First-principles data

According to evGW0@r2SCAN, TeICl in P1, no. 1 has a theoretical E_gap of 1.7 eV.
According to PBEsol, Zn2SbBr in I-42d, no. 122 has a bulk modulus B0 of 35 GPa.
According to optB88-vdW, Zn2SnGeP4 in I-4 (remark: doubtful: it includes the strain energy of another functional's geometry) has a heat of formation of -0.2 eV atom⁻¹.
According to LDA, Zn5InGe in P4/mmm, no. 123 (remark: doubtful: it includes the strain energy of another functional's geometry) has a heat of formation of 0.2 eV atom⁻¹.
According to PET-OMat-S (machine-learned potential), AgCuIn2Te4 in I-42m (-2% biaxial strain in the (001) plane) has a total energy per atom referenced to zero strain of 3.688 meV per atom and a half-trace of the in-plane stress tensor (compression negative) of -0.906 GPa.
According to PET-MAD-S 1.6 (machine-learned potential), KLiCdS2 in P3m1 has a VRH shear modulus G of 20.56 GPa, a Young's modulus (Voigt–Reuss–Hill average) of 52.01 GPa, a second-order elastic constant C11 of 65.98 GPa, a second-order elastic constant C12 of 25.45 GPa, a second-order elastic constant C13 of 22.17 GPa and a second-order elastic constant C33 of 60.66 GPa.
According to PBEsol, Ag8Al in I4/mmm, no. 139 has a lowest Γ-point phonon frequency excluding acoustic modes (imaginary reported as negative) of 83.16 cm-1.
According to r²SCAN, ZrZnGa2 in P4/mmm, no. 123 has a density of states within about 0.2 eV of the Fermi energy of 0.239 states/eV per atom, an average Fermi velocity of 8.984 10⁵ m/s, a direction-averaged Drude plasma frequency of 6.041 eV, an intraband plasma frequency ωp (E ∥ ab) of 5.966 eV, a Drude plasma energy ħω_p along the c axis of 6.186 eV and a direction-averaged ρλ of 14.28 10⁻¹⁶ Ω m².
According to DD-RSH-CAM, CuAlSnTe4 in I-4 has a theoretical Eg^dir of 1.352 eV.
According to r2SCAN+D3(BJ), Rb2NaRhI4Br2 in C2/m, no. 12 has a volume per atom of 36 A^3/atom.
At the r²SCAN level, CsNS3 in R3m, no. 160 (on the lattice of FrNS3) shows a mean nearest-neighbour distance of 2.027 angstrom and an avg. NN distance at the Cs site (16 neighbors) of 3.871 angstrom.
At the HSE06 level, ordered ZnSe0.5Te0.5 in R3m, no. 160 (+3% biaxial strain in the (0001) plane) shows a theoretical Eg^dir of 1.499 eV. Experiment gives unstrained ZnSe0.5Te0.5 (alloy, F-43m) a band gap of 2.12 eV.
At the HSE06 level, Cu2CdGeS3Se in Cm, no. 8 shows a theoretical Eg^dir of 1.460 eV.
At the AK13 level, MgSbSeSI in C2/m, no. 12 shows a hole effective mass (harmonic mean over directions) of 1.401 m_0.
According to HSE06, SrIn5 in P6/mmm, no. 191 (+1.12% shear strain between [11-20] and [0001]) has a theoretical E_gap of 0.0 eV.
At the SevenNet-l3i5 (machine-learned potential) level, Ag3Si2 in R-3m shows a volume per atom of 17 A^3/atom.
At the PBEsol level, Li3F2Cl in P-3m1 shows a bulk modulus B0 of 54 GPa.
According to PBEsol, ordered In0.5Ga0.5Sb in Pmm2, no. 25 (remark: doubtful) has an average Fermi velocity of 10.08 10⁵ m/s.
At the HSEsol+SOC level, SrMgAu2In2 in P-3m1, no. 164 shows a volume per atom of 23 A^3/atom.
According to HSE06, HfIr2Ga in I4/mmm, no. 139 (-1.6% biaxial strain in the (001) plane) has a theoretical E_gap of 0.0 eV.
According to vdW-DF-cx, Sr2ScTaO6 in P4/mmm, no. 123 has a theoretical E_gap of 2.9 eV.
According to r²SCAN, YZnSn2 in P4/nmm, no. 129 (-0.5% biaxial strain in the (001) plane) has an a-axis lattice constant of 4.315 angstrom, a length of lattice vector c of 9.941 angstrom, a crystal density of 7.029 g/cc, a mean nearest-neighbour distance of 2.938 angstrom, a smallest first-neighbour distance of tin of 2.783 angstrom and a longest Sn bond length in the first coordination shell of 3.291 angstrom.
According to HSE06, VGaCo2 in P4/mmm, no. 123 has a heat of formation of -0.2 eV atom⁻¹. When VGaCo2 (Fm-3m) is measured, the formation enthalpy is -113 kJ/mol (at 298 K, by direct synthesis calorimetry).
At the PBEsol level, MgZn3S2Se2 in Pm, no. 6 shows a theoretical E_gap of 1.8 eV.
At the PET-OMat-S (machine-learned potential) level, YScCu2Si2 in Imm2, no. 44 (remark: doubtful: the cell and its end members may not have kept one structure) shows an energy of mixing ΔE_mix (reference states: YCuSi and ScCuSi, both in space group P63/mmc) of 21.71 meV per atom.
At the vdW-DF2 level, KGaSiS4 in I-4, no. 82 shows a hole effective mass (harmonic mean over directions) of 1.945 m_0, a VRH shear modulus G of 14.90 GPa, a Young's modulus (Voigt–Reuss–Hill average) of 37.50 GPa, a second-order elastic constant C11 of 51.35 GPa and a second-order elastic constant C12 of 16.29 GPa.
According to r2SCAN+rVV10, RhAl5 in P4/mmm, no. 123 has a volume per atom of 15 A^3/atom.
At the SevenNet-l3i5 (machine-learned potential) level, perovskite gadolinium scandium oxide (+2% uniaxial strain along [100]) (remark: without LO-TO splitting) shows an ω_max(Γ) of 624 cm-1. In experiments on unstrained GdScO3 (Pnma), the highest zone-centre phonon is 669 cm⁻¹ (single crystal, polarized Raman scattering at room temperature).
According to LDA, RbKS in F-43m, no. 216 has a theoretical E_gap of 2.1 eV.
At the HSE06 level, HfNbFe in Imma, no. 74 (remark: without LO-TO splitting) shows an ω_max(Γ) of 315 cm-1.
According to PBEsol, CsNaLi2Se2 in P4mm has a Debye temperature from elastic constants of 183.1 K.
According to r²SCAN, Ag2HgPbSTe3 in Cm has a density of states within about 0.2 eV of the Fermi energy of 0.221 states/eV per atom.